Computed values

Formula & Symmetry & System & expt. & Method & Remark & Result \\
\hline
wurtzite AlP & - & - & AlP (F-43m): bulk modulus = 95 GPa & DFT (LDA) & - & bulk elastic modulus 89 GPa \\
face-centered cubic Au & - & - & bulk modulus = 173 GPa (fcc) & LAK & - & bulk elastic modulus 100 GPa \\
Sn7Ge (tin germanide) & P-43m, #215 & - & - & DFT-PBE & - & Poisson's ratio (Voigt–Reuss–Hill average) 0.263; empirically estimated Vickers hardness 3.278 GPa; longitudinal acoustic velocity (polycrystalline average) 3.539 km/s; S-wave velocity of the polycrystalline material 2.007 km/s; Debye characteristic temperature from elastic data 203.5 K \\
tetragonal WSi2 & I4/mmm, #139 & -3.6% biaxial strain in the (001) plane & WSi2 (I4/mmm): highest zone-centre phonon = 450 cm⁻¹ (film, Raman scattering) & DFT-r2SCAN & doubtful: differences from other cells or methods may come from unequal k-meshes, smearings or other settings; without LO-TO splitting & maximum zone-center phonon frequency (no LO-TO splitting) 453 cm⁻¹ \\
HfSn2GeAs4 & Cm, #8 & - & - & DFT-PBEsol & - & E_form 0.04 eV/atom \\
fcc Ta & - & - & - & optB86b-vdW & - & DOS within ~0.2 eV of EF 1.217 states/eV per atom; mean Fermi velocity ⟨vF⟩ 5.632 10⁵ m/s \\
AgCuIn intermetallic & P3m1, #156 & - & - & MACE-MPA-0 (machine-learned potential) & without LO-TO splitting & maximum zone-center phonon frequency (no LO-TO splitting) 173 cm⁻¹ \\
HfBaPCl & R3m, #160 & - & - & PET-OMat-S (machine-learned potential) & without LO-TO splitting & maximum zone-center phonon frequency (no LO-TO splitting) 328 cm⁻¹ \\